compound & space group & system & method & remark & result & measured \\
\hline
Ge2CO2 & I-4m2 & - & PBE+D3(BJ) & - & lattice constant a 3.131 Å; lattice constant c 12.41 Å & - \\
Hg5SSe2Te2(11-20) & R3m, #160 & film thickness 6.6 Å & DFT-PBE & - & calculated band gap 0.9 eV & - \\
CuMgAs & P4/nmm, #129 & selenium on the arsenic site (Se(As)), 1-in-8 replacement & DFT-PBEsol & - & density of states within about 0.4 eV of the Fermi level 0.139 states/eV per atom & - \\
ZrCu2P2(0001) & P-3m1, #164 & film thickness 6.1 Å & revPBE & doubtful: it includes the strain energy of another functional's geometry & surface energy 0.6 J/m² & - \\
Al4GaSb5(1 0 0) & Imm2, #44 & film thickness 8.7 Å & DFT-PBEsol & - & electron affinity 4.2 eV & - \\
HfNbC2 & P4/mmm & - & DFT (r2SCAN) & - & lattice constant a 3.225 Å; lattice constant c 4.537 Å & - \\
BN & - & ultrathin sheet & HSE06@PBE & - & calculated widest gap near the Fermi level 5.651 eV; calculated gap between filled and empty levels 5.651 eV & - \\
SnGe5 & Imm2 & - & DFT-PBEsol & - & lattice constant a 4.117 Å; lattice constant b 12.36 Å; lattice constant c 5.834 Å; density 5.393 g/cm³; mean distance to the nearest neighbour 2.488 Å; shortest distance between two atoms other than H 2.464 Å & - \\
SnMo6S8 Chevrel phase & - & chlorine on the sulfur site (Cl(S)) (3-fold site), 1-in-16 replacement & DFT (r2SCAN) & doubtful & density of states within about 0.4 eV of the Fermi level 0.394 states/eV per atom & - \\
wurtzite CdS & P63mc & (10-10) surface, 10.7 Å film & DFT-PBE & - & ionization potential 5.9 eV & CdS (P63mc): ionisation energy 7.26 eV (photoemission) \\
BiRb3 & - & thin (0001)-oriented layer, film thickness ~12 Å & DFT (LDA) & - & electron affinity 2.4 eV & - \\
ReSSe & P-3m1, #164 & ultrathin sheet, 4 layers thick & DFT (LDA) & - & work function 4.5 eV & - \\
wurtzite ZnTe & P63mc & (10-10) surface, 3.8 Å film & PET-MAD-S 1.6 (machine-learned potential) & - & surface energy 0.3 J/m² & ZnTe (F-43m): surface energy 0.56 J/m² ((110) face, fracture energy, fracture experiments) \\
ZrHf3O8 & Amm2, #38 & neutral hafnium self-interstitial (Hf(i)), relative to the pure elements, supercell of 24 atoms & SevenNet-l3i5 (machine-learned potential) & - & formation energy 4.9 eV & - \\
SnCdO3 & R32, #155 & antimony on the tin site (Sb(Sn)), 1-in-6 replacement & DFT-PBEsol & - & substitution energy 1.0 eV & - \\
Ga4InAs3Sb2 & Imm2, #44 & - & DFT-PBE & - & bulk modulus 51 GPa & - \\
1T-CoTe2 & - & - & vdW-DF-C09 & - & volume 22 Å³ per atom & CoTe2 (Pnnm): volume 21.60 Å³/atom (diffraction) \\
VNb5N3(0 1 0) & Cm, #8 & film thickness 4.6 Å & DFT-PBE & - & surface energy 2.6 J/m² & - \\
HfTa2C3 & P-3m1 & (10-10) surface, 11.0 Å film & DFT-PBE & - & density of states within about 0.2 eV of the Fermi level 0.293 states/eV per atom & - \\
K2HgO2 & I4/mmm & (100) surface, 7.8 Å film & PBE+D3(BJ) & - & electron affinity 1.5 eV & - \\
Te3Se5 & Pm-3m, #221 & - & LAK & doubtful: the cell and its end members may not have kept one structure & energy of mixing from Te and Se in the Pm-3m structure -17.42 meV/atom & - \\
CoNiCuPd & Pmm2 & - & EAM (force field) & - & bulk modulus 144 GPa & - \\
WMoGe2Si2 & P4mm & (110) surface, 9.3 Å film & DFT (r2SCAN) & doubtful: it includes the strain energy of another functional's geometry & surface energy 2.1 J/m² & - \\
MoWO6 & Pm, #6 & - & rev-vdW-DF2 & - & lattice constant a 3.842 Å; lattice constant b 3.740 Å; lattice constant c 7.292 Å; density 6.127 g/cm³; mean distance to the nearest neighbour 1.788 Å; β of the conventional cell 103.6 ° & - \\
NbVCN & P3m1, #156 & - & DFT-PBEsol & - & density of states within about 0.4 eV of the Fermi level 0.496 states/eV per atom & - \\
CaAg & Cmcm & (100) surface, 8.1 Å film & DFT-PBEsol & - & density of states within about 0.2 eV of the Fermi level 0.593 states/eV per atom & - \\
Mo & Im-3m, #229 & neutral oxygen interstitial defect (O(i)), 54 atoms per supercell & optB88-vdW & - & density of states within about 0.4 eV of the Fermi level 0.659 states/eV per atom & - \\
delta-TiH2(1 1 1) & Fm-3m, #225 & film thickness 7.7 Å & DFT (LDA) & - & density of states within about 0.2 eV of the Fermi level 0.784 states/eV per atom & - \\
CdZnSe2 & P3m1 & (11-20) surface, 10.3 Å film & r2SCAN+D3(BJ)-ATM & - & calculated band gap 2.0 eV & bulk CdZnSe2 (alloy, F-43m): band gap 2.1 eV (experimental value quoted from Adachi's 2009 compilation) \\
monoclinic CoGe(1 0 0) & - & film thickness 5.7 Å & DFT (LDA) & - & density of states within about 0.2 eV of the Fermi level 0.779 states/eV per atom & - \\
GaTaAs(0 0 1) & C2, #5 & film thickness 11.3 Å & DFT-PBEsol & - & mean distance to the nearest neighbour 2.574 Å; distance between the film's outermost nuclei 9.681 Å; shortest distance between two atoms 2.531 Å & - \\
rock-salt HfN(0 0 1) & Fm-3m, #225 & film thickness 4.5 Å & r2SCAN+D3(BJ)-ATM & - & work function 2.7 eV & HfN (Fm-3m): work function 3.7 eV \\